C5H9NO3S (P1): calculated and measured properties

### Highest zone-center phonon (calculated without LO-TO splitting)
| source | value | notes |
|---|---|---|
| experiment | 3390 cm⁻¹ | FTIR |
| PET-OMat-S+D3(BJ) (machine-learned potential) | 3385 cm⁻¹ | calculated |
| r2SCAN+D3(BJ) | 3502 cm⁻¹ | calculated |
| HSE06+D3(BJ) | 3557 cm⁻¹ | calculated |
| rVV10 | 3365 cm⁻¹ | calculated |

### Volume
| source | value | notes |
|---|---|---|
| experiment | 9.70 Å³/atom | 298 K, diffraction |
| r2SCAN+D4 | 9.1 Å³/atom | calculated |
| r2SCAN+D3(BJ) | 9.02 Å³/atom | calculated |
| rVV10 | 9.098 Å³/atom | calculated |
| optB88-vdW | 9.02 Å³/atom | calculated |
| PET-OMat-S+D3(BJ) (machine-learned potential) | 9.05 Å³/atom | calculated |
| HSE06+D3(BJ) | 9.319 Å³/atom | calculated |
| MACE-MPA-0+D3(BJ) (machine-learned potential) | 10.17 Å³/atom | calculated |
| PBEsol+D3(BJ) | 8.479 Å³/atom | calculated |
| HSE06+D3 | 9.274 Å³/atom | calculated |